1. SnGe4STe4 (space group R3m), +1.5% uniaxial strain along [11-20], other dimensions held: rev-vdW-DF2 calculated direct gap E_g,dir 0.628 eV
2. SnZrTiS6, sheet: LDA calculated direct gap E_g,dir 0.791 eV
3. Ga2LiNaSe4 (space group C2221), uniaxial strain ∥ [010]: +1.5%: B3LYP calculated direct gap E_g,dir 3.162 eV
4. Ge3Si3N8 (space group P-6), +1.5% biaxial strain in the (0001) plane: HSE06@PBE calculated direct gap E_g,dir 4.405 eV
5. ordered Mo0.5W0.5Se2 (space group P-6m2): HSE06@PBE calculated direct gap E_g,dir 1.928 eV [measured: Mo0.5W0.5Se2 (alloy, P63/mmc): smallest direct gap = 1.56 eV (optical absorption at room temperature)]
6. GaInCu2O4 (space group P2/m), uniaxial strain ∥ [100]: -3%: B3LYP calculated direct gap E_g,dir 2.628 eV
7. TaKO2S (space group P4/mmm): GW (G0W0 from PBE) calculated direct gap E_g,dir 1.964 eV
8. PdPtF8 (space group C2), +1% strain along the [100] axis, no transverse cell relaxation: PBE calculated direct gap E_g,dir 0.706 eV
9. Pb2ZrTiO6 (space group Pmm2), +1.6% biaxial strain in the (001) plane: PBEsol calculated direct gap E_g,dir 2.293 eV
10. Sc2CS (space group P3m1), biaxially strained by -0.75% in the (0001) plane: PBE calculated direct gap E_g,dir 1.279 eV
11. 2H-Si0.5Ge0.5: RPBE calculated direct gap E_g,dir 0.371 eV
12. zirconium orthogermanate (space group C2/m), cell parameters taken from ZrTiO4: r2SCAN calculated direct gap E_g,dir 3.914 eV
13. Zr2PbBaO6 (space group Amm2), under 12 GPa pressure: r2SCAN calculated direct gap E_g,dir 4.423 eV
14. germanium(II) fluoride (space group P42/mnm): HSE06@PBE calculated direct gap E_g,dir 4.210 eV
15. AuKS5 (space group Ibam), shear strain of +1.2% between the [010] and [001] directions: HSE06@PBE calculated direct gap E_g,dir 2.703 eV
16. In3AlSb4 (space group Pmm2), -1.5% biaxial strain in the (100) plane: optB88-vdW (remark: doubtful: the gap is so narrow that the bands may be crossed or inverted) calculated direct gap E_g,dir 0.101 eV
17. dirubidium telluride (space group P63/mmc), under 4.5 GPa pressure: HSE06 calculated direct gap E_g,dir 3.036 eV
18. K6NI3 (space group Fm-3m): r²SCANh calculated direct gap E_g,dir 0.652 eV
19. hexagonal lanthanum(III) oxide (space group P-3m1), uniaxial strain ∥ [0001]: -1%: PBE calculated direct gap E_g,dir 3.978 eV [measured: La2O3 (C-form, Ia-3): optical gap = 5.6 eV (film, onset of strong absorption, UV absorption edge)]
20. CaMgF4 (space group Cmmm): GW (G0W0 from PBE) calculated direct gap E_g,dir 10.53 eV
21. lead titanium oxide (space group Pm-3m), cell parameters taken from PbZrO3: GW (G0W0 from LDA) calculated direct gap E_g,dir 2.715 eV
22. 2D layered caesium antimony iodide: HSE06@PBE calculated direct gap E_g,dir 2.041 eV
23. Na2K2GeSe4 (space group Fddd): HSEsol calculated direct gap E_g,dir 2.341 eV
24. Al2ScYO6 (space group P-3m1): r2SCAN calculated direct gap E_g,dir 4.837 eV